Computed values

Task: estimate the DFT-PBE result for LiH3F4 (space group R32).
Answer: ρ_calc 1.94 g/cc and crystal binding energy relative to isolated atoms 3.56 eV/atom

Task: estimate the DFT-PBE result for Ti3Be3Al (space group Cmcm).
Answer: E_form -0.13 eV/atom

Task: estimate the r²SCAN+rVV10 result for KGd2CuSe4 (space group Cmcm).
Answer: volume 25.7 A^3/atom

Task: estimate the DD-RSH-CAM with spin-orbit coupling result for defect chalcopyrite HgGa2S4 (space group I-4).
Answer: calculated E_g 3.12 eV
In experiments on it, the band gap is 2.84 eV (300 K, same data interpreted as direct gap, unpolarized, optical measurements).

Q: What does a constant relaxation time in r²SCAN with spin-orbit coupling give for Ca2Ge (space group Fm-3m) (temperature: 900)?
A: The undoped Seebeck coefficient at 900 K is -418 μV/K.

Task: estimate the DFT-r2SCAN result for Zn2Ti3O8 (space group P4_332).
Answer: E_form -2.82 eV/atom

Task: estimate the DFT-r2SCAN result for LiTbO2 (space group C2/m).
Answer: E_form -3.12 eV/atom

Q: What does DFT-r2SCAN give for YAuBi (space group Pnma)?
A: The ρ_calc is 10.60 g/cc, the energy relative to competing phases is 156 meV per atom, the crystal binding energy relative to isolated atoms is 3.96 eV/atom and the density of states at the Fermi level is 0.39 per eV per atom.

Q: What does DFT-HSE06 give for Rb2AgAuI6 (space group C2/m)?
A: The calculated direct band gap is 1.12 eV.

Task: estimate the r²SCAN+rVV10 result for Cs2HgO2 (space group I4/mmm).
Answer: volume 27.4 A^3/atom
Experiment gives it a volume of 27.46 Å³/atom (diffraction).

Q: What does DFT-r2SCAN give for Fe6ZnGa (space group P-6m2)?
A: The E_form is -0.02 eV/atom.

Q: What does r²SCAN+rVV10 give for LiH6AsO6 (space group Pc)?
A: The E_form is -1.33 eV/atom.

Task: estimate the DFT-r2SCAN result for CuNiGa4S8 (space group P1).
Answer: ρ_calc 3.84 g/cc, energy relative to competing phases 60 meV per atom and crystal binding energy relative to isolated atoms 3.78 eV/atom

Q: What does r²SCAN+U give for RbCrCl3 (space group P3_121)?
A: The ρ_calc is 3.20 g/cc and the energy relative to competing phases is 9 meV per atom.

Q: What does r²SCAN+U give for CrSnO4 (space group I4_1md)?
A: The E_form is -1.94 eV/atom.

Task: estimate the DFT-r2SCAN result for Bi2O3 (space group C2/c).
Answer: volume 16.9 A^3/atom
Experimentally, Bi2O3 (P-421c) has a volume of 16.88 Å³/atom (diffraction).

Q: What does r²SCAN+rVV10 give for Na2BaCdBi2 (space group Pmc2_1)?
A: The magnetic moment is 0.00 Bohr magnetons per atom.

Q: What does r²SCAN+rVV10 give for YBiCl6 (space group P2_1/m)?
A: The volume is 24.1 A^3/atom.

Q: What does r²SCAN+rVV10 give for LaSnSe (space group P4/nmm)?
A: The volume is 28.2 A^3/atom.

Task: estimate the DFT-HSE06 result for gamma-Ti3O5 (space group C2/c).
Answer: electronic band gap at the HSE06 level 0.79 eV
Experimentally, Ti3O5 (C2/m) has a band gap of 0.3 eV (single crystal, 295 K, onset of optical conductivity from polarized reflectivity).

Task: estimate the DFT-HSE06 result for YBiSe3 (space group Pnma).
Answer: calculated direct band gap 1.80 eV

Task: estimate the r²SCAN+U result for Fe(SeO4)(OH) (space group Cc).
Answer: magnetic moment 0.00 Bohr magnetons per atom

Task: estimate the r²SCAN+rVV10 result for Ag3SbS3 (space group R3).
Answer: calculated E_g 1.49 eV
When Ag3SbS3 (pyrargyrite, R3c) is measured, the optical gap is 1.93 eV (single crystal, 300 K, synthetic crystal, absorption edge).

Task: estimate the r²SCAN+U+rVV10 result for RbTiCl3 (space group Cmcm).
Answer: ρ_calc 3.04 g/cc and energy relative to competing phases -57 meV per atom